Conduction electrons in TiGe2O6 [C2/c, no. 15] was studied in HSE06 + SOC, where its absolute Seebeck coefficient S(T = 600 K) at doping level N = 1e+18 cm⁻³ equals -743 μV/K, its absolute Seebeck coefficient S(T = 600 K) at doping level N = 1e+19 cm⁻³ equals -545 μV/K, its absolute Seebeck coefficient S(T = 600 K) at doping level N = 1e+20 cm⁻³ equals -348 μV/K and its absolute Seebeck coefficient S(T = 600 K) at doping level N = 1e+21 cm⁻³ equals -167 μV/K.
Within r²SCAN, SrZrF6 [Cmme, no. 67] is found to have a dominant Raman mode frequency of 572 cm^-1, an area percentage of the strongest Raman peak of 44, a scattering efficiency per unit path length and solid angle of the strongest Raman peak of 29 ×10⁻⁹ per cm per sr, a differential Raman cross section per unit volume summed over all lines of 66 ×10⁻⁹ per cm per sr and an orientationally averaged clamped-ion permittivity of 2.39.
Within r²SCAN, orthorhombic perovskite BaPbO3 (remark: has imaginary modes; without LO-TO splitting) is found to have a highest Γ-point phonon frequency of 617 cm^-1.
Within r2SCAN+rVV10, 4H-SnSe2 [P63mc] is found to have an average vibrational frequency of the tin atoms of 129 cm^-1 and an average vibrational frequency of the selenium atoms of 142 cm^-1.
IrSi3P2 [P1] was studied in r²SCAN, where its max. thickness-shear k² equals 0.0 %, its max. e31,f (clamped film) equals 0.13 C/m² and its maximum harvesting FOM (e_31,f)²/(ε_0ε_r) equals 0.12 GPa.
WPt2 [Immm, no. 71] was studied in r²SCAN, where its dimensionless electron–phonon coupling (EPC) strength λ equals 0.52, its Σλ_ν/λ for the three lowest phonon branches (ν = 1–3) equals 48 %, its superconducting transition temperature equals 1.3 K, its superconducting critical temperature T_c (anisotropic calculation) equals 2.5 K, its McMillan superconducting critical temperature equals 1.5 K and its Allen–Dynes T_c equals 1.5 K.
Within r²SCAN, Ga4SbAs3 [P-43m] is found to have a large-polaron binding energy for holes of 4 meV and an electron polaron binding energy (Fröhlich model) of 1 meV.
Within r2SCAN + SOC, p-type conduction in Au2SbS2 [C2/m, no. 12] (remark: The undoped crystal's own electrons and holes change the coefficient by 10 μV/K or more up to 10¹⁸ per cm³ at 600 K and up to 10¹⁹ at 900 K, and the second set's often at heavier doping and lower temperature too. Those values, of which some even have their sign reversed, hang on the gap, and on giving electrons and holes the same relaxation time. r2SCAN usually makes a gap too narrow. HSE06 gives these bands a gap of 1.18 eV) is found to have a (S²σ/τ)_max at room temperature subject to abs(S) ≥ 100 μV/K of 12 ×10¹⁰ W/(m K² s).
Na2GeO3 [Cmc21] was studied in r²SCAN, where its V/N equals 13.7 Å^3/atom. Experimentally, it has a volume of 13.78 Å³/atom (diffraction).
CaSiF6 [Fm-3m, no. 225] was studied in r²SCAN (remark: has imaginary modes), where its high-frequency dielectric constant ε_∞ equals 1.78, its real part of the refractive index equals 1.34, its Δn equals 0.000, its reflectance in the transparent region below the gap equals 0.021, its electronic dipole polarizability equals 6.02 Å³ per formula unit and its highest polar LO phonon frequency equals 836 cm^-1.
Within r2SCAN+rVV10, Sr2ScGaSe5 [Cmc21] (at 600 K) is found to have a phonon frequency below which 50% of the heat is carried of 43 cm^-1 and a phonon frequency below which 90% of the heat is carried of 119 cm^-1.
Within HSE06 + SOC, Sr5Bi2O2 [P4/mmm, no. 123] is found to have an intrinsic a-axis thermopower at room temperature of 810 μV/K, an intrinsic a-axis thermopower at 600 K of 430 μV/K, an intrinsic a-axis thermopower at 900 K of 299 μV/K, a Seebeck coefficient S_c of the undoped material at room temperature of -1004 μV/K, a Seebeck coefficient S_c of the undoped material at 600 K of -543 μV/K and a Seebeck coefficient S_c of the undoped material at 900 K of -364 μV/K.